Formula	Symmetry	Case	Method	Result	experimental value
Al₆MgSiAs₈	P-42₁m	-	the study of doping limits (r2SCAN, against HSE06's band edges)	p-type dopability limit above the valence band edge 0.82 eV; upper limit of the Fermi level under n-type doping, measured down from the CBM 0.65 eV; lesser of the p-type doping limit above EV and the n-type doping limit below EC 0.65 eV	-
Ga₂InSb₃	Cc	-	r2SCAN+rVV10	density 5.65 g/cm3; energy above the lowest-energy combination of other phases 7 meV per atom; cohesive energy (E_coh) 3.05 eV per atom	-
NaSr3Be3(BO3)3F4	R3m	-	r2SCAN	calculated band gap Eg 5.61 eV	-
MnZn5In11AlSn6Sb24	P1	-	r2SCAN+rVV10	maximum local moment m_max 4.24 μB; magnetization 0.00 T; energy by which FM order is favored over the best competing order -2 meV per magnetic atom	-
MgBaH₃Cl	Pnma	-	r2SCAN0	magnetization M 0.00 μ_B/atom	-
Na₃O₂H	Pnma	-	r2SCAN	density 2.22 g/cm3; energy above the lowest-energy combination of other phases 41 meV per atom; cohesive energy (E_coh) 3.23 eV per atom	-
RhY₄Se₃	I4/mmm	-	r2SCAN	bulk modulus B 67 GPa	-
PdCd₇Cl₁₂F₆ (0001)	P312	-	r2SCAN+rVV10	ionisation potential from a semi-local functional 8.08 eV; depth of the conduction band minimum below the vacuum level in semilocal DFT 6.11 eV	-
AlAgF₆	R-3	-	r2SCAN	density 4.40 g/cm3; energy above the lowest-energy combination of other phases 60 meV per atom; cohesive energy (E_coh) 3.92 eV per atom	-
MgBeH4	Pnma	-	r2SCAN	density 1.14 g/cm3; energy above the lowest-energy combination of other phases 13 meV per atom; cohesive energy (E_coh) 2.64 eV per atom	-
Ti₃MnO₈	Cmmm	-	r2SCAN+U	density 4.45 g/cm3; energy above the lowest-energy combination of other phases 18 meV per atom	-
ZrLu₂O₅	Cmcm	-	r2SCAN	shear modulus G 57 GPa; Young modulus 154 GPa	-
ZnLi₄N₂	R-3m	-	r2SCAN	shear modulus G 48 GPa; Young modulus 118 GPa	-
Sr₁₂Na₄K₂O₁₅	P-3m1	-	vdW-DF-cx	magnetization M 0.00 μ_B/atom	-
BiVMoO7	P21	(001) surface	r2SCAN+rVV10	ionisation potential from a semi-local functional 8.61 eV; depth of the conduction band minimum below the vacuum level in semilocal DFT 7.03 eV	-
V₂O₅	Cc	-	r2SCAN	shear modulus G 25 GPa; Young modulus 60 GPa	-
Cs3TaO4	P213	-	HSE06	calculated smallest valence-to-conduction band separation at the same k-point 5.47 eV	-
CdZn2BeTe4	Pmn21	-	r2SCAN+rVV10	formation energy -0.50 eV per atom	-
KNaLi4Sb2	R-3m	-	r2SCAN+rVV10	magnetization M 0.00 μ_B/atom	-
Nb₅Sn₂O₁₂	P-1	-	r2SCAN	bulk modulus B 44 GPa	-
Ra₂P₂S₆ (010)	P-1	-	r2SCAN+rVV10	surface energy σ 0.33 J/m^2	-
Nb3N	Pnma	-	r2SCAN	cell volume per atom 15.1 Å^3/atom	-
TaLaBa₂O₆	P2₁/c	-	HSE06	calculated smallest valence-to-conduction band separation at the same k-point 5.21 eV; calculated band-gap energy (incl. SOC) 5.10 eV; density 7.12 g/cm3; energy above the lowest-energy combination of other phases -14 meV per atom	-
NbZr₂Si₂	P4/mbm	-	r2SCAN	cell volume per atom 17.8 Å^3/atom	-
Au₆CuCa₃Ge₄	Imm2	-	r2SCAN	cell volume per atom 19.5 Å^3/atom	-
MgBiSbO₆	P4₂nm	-	HSE06	calculated smallest valence-to-conduction band separation at the same k-point 1.83 eV; calculated band-gap energy (incl. SOC) 1.87 eV	-
Sr₂Ca₂Be₃SO₄F₁₂	P1	-	r2SCAN+rVV10	density 3.52 g/cm3; energy above the lowest-energy combination of other phases 8 meV per atom; cohesive energy (E_coh) 5.45 eV per atom	-
V₅Rb₃O₁₄	P31m	-	r2SCAN	cell volume per atom 15.8 Å^3/atom	volume = 15.76 Å³/atom (296 K, diffraction)
Al₆Ga₅SbAs₁₀	Imm2	-	HSE06	cell volume per atom 23.4 Å^3/atom	-
TiO2	Pbcn	-	r2SCAN	cell volume per atom 10.3 Å^3/atom	TiO2 (P42/mnm): volume = 10.39 Å³/atom (diffraction)
Ti₂Bi₂O₇	Cc	-	r2SCAN	magnetization M 0.00 μ_B/atom	-
BiSnMo₂W₁₅V₅	I4mm	-	r2SCAN	calculated band gap Eg 0.00 eV	-